Calculated properties

r²SCAN run on NaLiTe [Pnma] finished: calculated density = 3.56 g/cm^3, E_hull (compound itself excluded from the hull) = -15 meV/atom, cohesive energy = 2.82 eV/atom
PET-MAD corrected by r2SCAN, by classical dynamics run on Na4BaO3 [C2/m], element: Na, temperature: 600, vacancies: 2 (remark: the mean slope of a curved Arrhenius plot) finished: Arrhenius barrier E_act for Na diffusion at a vacancy fraction of 2% on Na sites, by MD with a DFT-corrected force field = 0.56 eV
r²SCAN run on cubic Ti2C finished: calculated density = 4.47 g/cm^3, E_hull (compound itself excluded from the hull) = 5 meV/atom, cohesive energy = 6.41 eV/atom, electronic DOS g(EF) = 0.38 per eV per atom
r²SCAN run on CeTh2O6 [P-3m1] finished: calculated density = 9.07 g/cm^3, E_hull (compound itself excluded from the hull) = 7 meV/atom, cohesive energy = 7.68 eV/atom
PBE run on RbPt2Ge2 [Fmmm] finished: calculated density = 8.06 g/cm^3, cohesive energy = 4.32 eV/atom, electronic DOS g(EF) = 0.24 per eV per atom
BEEF-vdW, with faces that a learned potential relaxed and DFT didn't run on tetragonal Gd3O4I [I-4m2] finished: E_f (5 nm NP, from slabs relaxed by MLIP, not DFT) = -3.011 eV/atom
RPBE run on tetragonal TmNi2B2C [I4/mmm], (112) surface plane finished: ΔE‡(NH3* dissociation, RPBE) = 0.79 eV, RPBE activation energy for NH3 dissociation from the gas phase = 0.02 eV, RPBE dissociative adsorption energy of NH3 (adjacent fragments) = -0.66 eV, RPBE transition-state energy for NH3 dissociation = 0.02 eV, RPBE molecular adsorption energy of NH3 = -0.77 eV
r2SCAN+rVV10 run on orthorhombic Ba4Ag3F11 [Immm] finished: mean atomic volume = 16.7 A^3/atom
r2SCAN+rVV10 run on LiNbOCl4 [C2], (001) surface, atoms: as cut finished: depth of the valence band maximum below the vacuum level in semilocal DFT = 8.38 eV, E_vac − E_CBM (semilocal DFT) = 5.51 eV
r²SCAN run on Ni7Cd2B7 [Cmcm] finished: total magnetic moment per atom = 0.00 μB per atom
r²SCAN run on BaBe4Si3 [P4/mmm], (101) surface finished: specific surface energy = 0.59 J m⁻²
the study of doping limits (r2SCAN, against HSE06's band edges) run on hexagonal Sr3BN3 [P63/m] finished: Fermi-level limit for hole doping, measured upward from the top of the valence band = 0.76 eV, n-type pinning energy below the CBM = -0.89 eV
PBE run on VSb2 [I4/mcm] finished: calculated density = 8.01 g/cm^3, E_hull (compound itself excluded from the hull) = 36 meV/atom, cohesive energy = 3.65 eV/atom, electronic DOS g(EF) = 0.92 per eV per atom
r²SCAN run on orthorhombic CsNaPd4P4 [Amm2] finished: ΔEf = -0.54 eV/atom
HSE06 with spin-orbit coupling run on monoclinic TaS2I2 [C2/m] finished: calculated bandgap energy = 2.11 eV
r2SCAN+rVV10 run on rock-salt LaBi finished: calculated bandgap energy = 0.00 eV; vs expt.: band gap 0 eV (NaCl type, a metal, no gap)
the Hubbard-I limit (on PBEsol, with multiplets scaled to measurement) run on trigonal EuCd2As2 [P-3m1] finished: valency of the f-element ion within the Hubbard-I approximation = 2
r2SCAN+rVV10 run on BiSeBr [Pnma] finished: total magnetic moment per atom = 0.00 μB per atom
r²SCAN run on YPdH [Cmcm], no spin finished: calculated density = 7.11 g/cm^3, cohesive energy = 4.28 eV/atom, electronic DOS g(EF) = 0.30 per eV per atom
r2SCAN+rVV10 run on orthorhombic LaCoC [Cmcm] finished: largest local moment = 0.94 Bohr magnetons, spontaneous magnetization = 0.23 T, absolute value of the spin polarization at EF = 49 %, energy of the lowest non-ferromagnetic order relative to the ferromagnetic state = 14 meV per magnetic atom
HSE06 run on monoclinic TlGeCl2F [P21/m] finished: calculated bandgap energy = 3.79 eV
r2SCAN+rVV10 run on cubic PbZrO3 [Pm-3m] finished: ΔEf = -2.71 eV/atom
r2SCAN+rVV10 run on orthorhombic Ba3IrC [Immm] finished: calculated density = 5.23 g/cm^3, cohesive energy = 4.52 eV/atom, electronic DOS g(EF) = 1.28 per eV per atom
r2SCAN+rVV10 run on Nb2Mo3O14 [Cm] finished: calculated bandgap energy = 2.15 eV